Within PBE, Mg substituting for Sc (site 3 of 3) in InSc3N4 (Pmm2) (under +2% of biaxial strain in the (001) plane ({10-10} on the underlying hexagonal axes), 1 in 12) is found to have a substitutional energy of 3.19 eV.
monoclinic CaMgO$_{4}$ (P2$_{1}$/c) was studied in MACE-MPA-0+D3(BJ) (machine-learned potential), where its bulk elastic modulus equals 115 GPa.
Within PBEsol+D3, a neutral missing Al atom in cubic ordered Al$_{0.75}$Ga$_{0.25}$As (P-43m) (32-atom cell) (remark: doubtful: the moment doesn't fit the electron count, so bands are partly filled on this k-mesh) is found to have a net spin magnetic moment per cell of 1.786 Bohr magnetons and a largest on-site spin moment of 0.119 Bohr magnetons.
Within PBE, the (010) surface of TiVSi4 (P21/m) (7.1 Å film) is found to have a computed band gap of 0.00 eV.
tetragonal Pb$_{2}$S$_{3}$SeSn$_{2}$ (P4/mmm) was studied in LDA (remark: doubtful: the cell and its end members may not have kept one structure), where its ΔE$_{mix}$ vs. Pm-3m Pb$_{4}$SeS$_{3}$ and Pm-3m Sn$_{4}$SeS$_{3}$ equals 6.887 meV per atom.
Within PBEsol, a (10-10) slab of hexagonal C$_{2}$SiTa (P6$_{3}$mc) (11.1 Å film) is found to have a surface formation energy of 1.78 J m-2.
Within HSE06, a (0 0 1) slab of rutile (titanium(IV) oxide) (4.4 Å film) is found to have an ionization potential (IP) of 6.25 eV. When it is measured, the ionisation energy is 7.36 eV (single crystal, (001) face, photoelectron spectroscopy).
A neutral O interstitial in CaSb2 (Cmcm) (30-atom cell) was studied in PBEsol, where its greatest distance moved by any host atom equals 0.298 Å.
trigonal ordered Ge$_{0.75}$Sn$_{0.25}$ (P-3m1) was studied in PBE+D3(BJ) (remark: doubtful: it includes the strain energy of another functional's geometry), where its ΔH$_{f}$ equals 0.06 eV per atom.
cubic HgSr (Pm-3m) was studied in PBE, where its ΔH$_{f}$ equals -0.55 eV per atom.
Within PBE, a (0 1 0) slab of orthorhombic NiSiTi (7.3 Å film) is found to have an E$_{vac}$ − E$_{F}$ of 4.15 eV.
Within PBE, a (11-20) slab of trigonal Al$_{3}$AsNP (P3m1) (5.5 Å film) is found to have an ionization potential (IP) of 5.10 eV.
A 2D sheet of monoclinic antimony oxysulfide (Sb$_{2}$OS$_{2}$) (C2/m) (2 layers) was studied in SCAN, where its ionization potential (IP) equals 5.46 eV.
A neutral missing C atom in tetragonal tantalum(IV) carbide (TaC) (I4/mmm) (under -1.6% of biaxial strain in the (001) plane, 32-atom cell, C-rich) was studied in PBE, where its energy of formation equals 0.46 eV.
The (010) surface of Ge2N2O (Cc) (8.1 Å film) was studied in PBEsol, where its ionization potential (IP) equals 6.58 eV.
The (001) surface of CuZr2 (I4/mmm) (11.0 Å film) was studied in r2SCAN, where its mean nearest-neighbour (NN) spacing equals 2.816 Å, its slab thickness between the outermost nuclei equals 8.824 Å and its minimum interatomic distance equals 2.799 Å.
orthorhombic Al$_{2}$CoPt (Pmc2$_{1}$) was studied in PBEsol, where its computed band gap equals 0.00 eV.
Within r2SCAN, monoclinic IrSi$_{4}$Ti$_{3}$ (Pm) is found to have a lattice constant a of 4.911 Å, a b-axis lattice constant of 3.760 Å, a lattice parameter c of 6.215 Å and a cell angle beta (conventional cell) of 91.66 °.
The (100) surface of SrCaTi2O6 (I-42m) (10.8 Å film) was studied in PET-OMAD-S+D3(BJ) (machine-learned potential), where its surface formation energy equals 1.49 J m-2.
Within r2SCAN, Ta2NbCN2 (Amm2) is found to have a V/N of 11.7 A^3/atom.
trigonal Al$_{3}$As$_{4}$B (P3m1) was studied in PBEsol, where its lattice constant a equals 3.840 Å, its lattice parameter c equals 12.86 Å, its density equals 3.958 g cm⁻³, its mean nearest-neighbour (NN) spacing equals 2.311 Å and its average distance between B and its 4 nearest neighbours equals 2.255 Å.
A film, in (10-10) orientation, of gallium mononitride (GaN) (about 14 Å thick, with Al for the outermost Ga) was studied in HSE06@PBE, where its ionization potential (IP) equals 6.32 eV.
Within PBEsol, a neutral missing As atom (next to 4 In) in trigonal AsGaInN (P3m1) (32-atom cell, from the pure elements) (remark: doubtful) is found to have an energy of formation of 0.12 eV.
A (1 0 0) slab of monoclinic GaInO$_{3}$ (12.9 Å film) was studied in PBE, where its surface formation energy equals 0.40 J m-2.